According to DFT (LDA), FeCo2PtN (P4/mmm) has a formation energy of -0.21 eV per atom.

According to hybrid DFT (HSE06), Sr2RuAlO6 (Fm-3m) (+1% biaxial strain in the (001) plane) (remark: not the ground state) has a maximum atom-resolved spin moment of 2.077 μB, a strain energy per atom of 2.133 meV atom⁻¹ and an average of the two in-plane principal stresses (tension taken as positive) of 3.218 GPa.

According to DFT (PBEsol), ordered Mg0.25Cd0.25Zn0.5O (I-42m) has an electron band mass of 0.17 m_0.

According to DFT (r2SCAN), NbRu2Al (P4/mmm) (P4/mmm order with 33% unlike pairs) has a mean atomic volume of 14.6 Å3/atom. Experiment gives NbRu2Al (Fm-3m) a volume of 14.43 Å³/atom (diffraction).

At the PET-OMat-S (machine-learned potential) level, NbMoSiC3 (P3m1) (remark: without LO-TO splitting) shows a highest Γ-point phonon frequency of 823 1/cm.

At the DFT (r2SCAN) level, Ca2RuO4 (Cmce) (pressurized to 8 GPa) shows a net magnetic moment μ of 0.29 μ_B/atom.

According to rVV10, C8H10N2O3 (Cc) has a frequency of the lowest Γ-point optical mode (negative values denote imaginary frequencies) of 46.08 1/cm.

At the DFT (r2SCAN) level, Mn5PtPdNi3 (Amm2) shows a net magnetic moment μ of 2.31 μ_B/atom.

At the hybrid DFT (HSE06) level, NbCo2Si (Fm-3m) (remark: doubtful: it includes the strain energy of another functional's geometry) shows a formation energy of -0.50 eV per atom.

At the SOGGA11 level, ordered Cd2Ge0.5Si0.5O4 (P2/m) (remark: doubtful) shows a hole effective mass mh* harmonically averaged over directions of 2.875 m_0.

According to DFT (PBEsol), MgTiN2 (I-42d) has a mean atomic volume of 12.4 Å3/atom.

At the SCAN0 level, C8H4N2 (P21/c) (pressurized to 1.5 GPa) shows a calculated direct band gap of 4.918 eV.

At the MACE-MPA-0 (machine-learned potential) level, ordered In0.2Al0.8P0.2As0.8 (R3m) shows a mean atomic volume of 23.8 Å3/atom.

According to DFT (LDA), ordered Ba0.5Sr0.5TiO3 (R3m) (remark: doubtful: it includes the strain energy of another functional's geometry) has a formation energy of -3.50 eV per atom.

According to hybrid DFT (HSE06), Zn2Hg2SSe3 (P3m1) has a calculated VBM–CBM gap of 0.80 eV.

According to AM05, MnRu4Pb3 (I4/mmm) (+1.6% biaxial strain in the (001) plane) has a calculated VBM–CBM gap of 0.00 eV.